PtF4 (Fdd2): theory against experiment

### Density
| source | value | notes |
|---|---|---|
| r2SCAN+rVV10 | 7.33 g/cm³ | calculated |
| PBE | 6.551 g/cm³ | calculated |
| r²SCAN | 7.07 g/cm³ | calculated |
| PBEsol | 6.919 g/cm³ | calculated |
| expt. | 7.08 g/cm³ | - |

### Formation energy
| source | value | notes |
|---|---|---|
| SevenNet-l3i5 (machine-learned potential) | -1.265 eV/atom | calculated |
| PBE | -1.248 eV/atom | calculated |
| r²SCAN | -1.44 eV/atom | calculated |
| r2SCAN+rVV10 | -1.458 eV/atom | calculated |
| SevenNet-l3i5+D3(BJ) (machine-learned potential) | -1.221 eV/atom | calculated |
| expt. | -681.2 kJ/mol, or -1.412 eV per atom | formation enthalpy, at 298 K, by solution calorimetry |

### Volume
| source | value | notes |
|---|---|---|
| SevenNet-l3i5 (machine-learned potential) | 13.71 Å³/atom | calculated |
| PBE | 13.74 Å³/atom | calculated |
| MACE-MPA-0 (machine-learned potential) | 14.1 Å³/atom | calculated |
| r2SCAN+rVV10 | 12.28 Å³/atom | calculated |
| SevenNet-l3i5+D3(BJ) (machine-learned potential) | 13.14 Å³/atom | calculated |
| PBEsol | 12.85 Å³/atom | calculated |
| PET-OMat-S+D3(BJ) (machine-learned potential) | 13 Å³/atom | calculated |
| r²SCAN | 12.74 Å³/atom | calculated |
| expt. | 12.71 Å³/atom | 293 K, diffraction |